Calculated properties

Formula; Symmetry; System; Method; Remark; Result; experimental value
K2Mn3F8; C2/m; (110) surface; r2SCAN+U; -; specific surface energy 0.39 J/m2; -
CaPb3Te4; Cmmm; -; r2SCAN meta-GGA; -; "density ρ 7.06 g/cm³; energy relative to competing phases 13 meV/atom; cohesive energy 3.30 eV atom⁻¹"; -
(111) Cu4Al surface; P2_13; -; BEEF-vdW, on RPBE's structures; -; adsorption energy ΔE_S calculated with the BEEF-vdW functional -1.68 eV; -
(100) Sb2TeS5 surface; P2_1/m; -; r2SCAN+rVV10; -; specific surface energy 0.18 J/m2; -
LuPtIn; P-62m; -; r2SCAN meta-GGA; -; "rigidity modulus 40 GPa; Young's modulus 108 GPa"; -
NbGeSb; P4/nmm; -; r2SCAN+rVV10; -; magnetic moment per atom 0.00 Bohr magnetons per atom; -
SrCa7Ge16O40; Cm; -; r2SCANh; -; atomic volume 10.8 Å^3/atom; -
Li2GeF6 (lithium hexafluorogermanate); P4_2/mnm; -; HSE06 hybrid DFT; -; "calculated E_g^dir 8.80 eV; calculated band gap with SOC 8.80 eV; density ρ 3.57 g/cm³; energy relative to competing phases -54 meV/atom"; -
Pr2MgSb4; P-4m2; (113) surface; r2SCAN+rVV10; -; E_vac − E_F 4.03 eV; -
MnPdGe; Pnma; -; r2SCAN meta-GGA; the magnetic order is undecided; "maximum magnetic moment on an individual atom 3.95 μ_B; saturation magnetisation μ_0M_s 0.00 T; abs(P(E_F)) 0.00 %; min(E_non-FM) − E_FM -3 meV per magnetic atom"; MnPdGe (P-62m): saturation moment per atom 1.167 μB (powder, 6 K, saturation magnetization)
Nb5N6; P6_3/mcm; He interstitial; r2SCAN meta-GGA; -; "binding energy E_b of one inserted He atom -0.98 eV; change in cell volume induced by one extra helium atom 2.1 Å3; total magnetic moment of the cell with one extra He atom relative to the pristine cell 0.00 μ_B"; -
Ti4Cd2N; Fd-3m; (211) surface; r2SCAN+rVV10; -; specific surface energy 1.55 J/m2; -
CaSn2O5; Cmcm; -; HSE06 hybrid DFT; -; atomic volume 14.2 Å^3/atom; -
RhGeTe4; P2/m; -; r2SCAN+rVV10; -; compression modulus 61 GPa; -
Ba4Cu; Cmce; -; vdW-DF3-opt2; -; magnetic moment per atom 0.00 Bohr magnetons per atom; -
(111) ZrCuGa2 surface; P4/mmm; -; r2SCAN meta-GGA; -; E_vac − E_F 4.05 eV; -
La4Zn2N; C2/m; -; r2SCAN meta-GGA; -; "rigidity modulus 18 GPa; Young's modulus 47 GPa"; -
Sc2Nb3Si3; Amm2; -; r2SCAN+rVV10; -; ΔH_f -0.75 eV atom⁻¹; -
cubic GeTe; Fm-3m; -; r2SCAN+rVV10; -; ΔH_f -0.02 eV atom⁻¹; GeTe (R3m): formation enthalpy -32.64 kJ/mol, or -0.16912 eV/atom (298 K)
Ag18RuN6Se5O18; P3; -; r2SCAN meta-GGA; -; "density ρ 6.53 g/cm³; energy relative to competing phases 338 meV/atom; cohesive energy 3.23 eV atom⁻¹"; -
Sc3GeSe2; Immm; -; r2SCAN meta-GGA; -; "density ρ 4.90 g/cm³; energy relative to competing phases -19 meV/atom; cohesive energy 5.11 eV atom⁻¹; Fermi-level density of states 0.31 per eV per atom"; -
AuSeO3; P-1; -; the study of doping limits (r2SCAN+rVV10, against HSE06's band edges); -; upper limit of the Fermi level under n-type doping, measured down from the CBM 0.63 eV; -
Nb4ZnC3; P63/mmc; (0001) surface; r2SCAN meta-GGA; -; specific surface energy 1.75 J/m2; -
C6H12O8·H2O; C2/c; -; r2SCAN+rVV10; -; atomic volume 7.8 Å^3/atom; volume 8.22 Å³/atom (100 K, diffraction)
ScGeTe3; P-31m; -; HSE06 hybrid DFT; -; calculated energy band gap 1.01 eV; -
Ca3Si2O6(OH)2·2H2O; Cc; -; HSE06 hybrid DFT; -; calculated energy band gap 6.63 eV; -
Zn2Te3O8; C2/c; -; r2SCAN meta-GGA; -; compression modulus 47 GPa; -
defect chalcopyrite zinc indium telluride; -; -; the study of doping limits (r2SCAN+rVV10, against HSE06's band edges); -; "upper limit of the Fermi level under n-type doping, measured down from the CBM 0.35 eV; Fermi-level limit for hole doping, measured upward from the top of the valence band 0.46 eV"; -
Ti6ON2; Pnnm; -; r2SCAN meta-GGA; -; "density ρ 5.00 g/cm³; cohesive energy 6.13 eV atom⁻¹; Fermi-level density of states 0.347 per eV per atom"; -
Bi2MgO4; C2/m; -; r2SCAN+rVV10; -; "density ρ 8.17 g/cm³; energy relative to competing phases 52 meV/atom; cohesive energy 4.39 eV atom⁻¹"; -
BaAu2; P6/mmm; -; r2SCAN meta-GGA; -; atomic volume 28.4 Å^3/atom; volume 27.44 Å³/atom (diffraction)
calcite-type magnesium carbonate; -; -; the study of doping limits (r2SCAN, against HSE06's band edges); -; "upper limit of the Fermi level under n-type doping, measured down from the CBM 1.86 eV; Fermi-level limit for hole doping, measured upward from the top of the valence band 0.53 eV"; -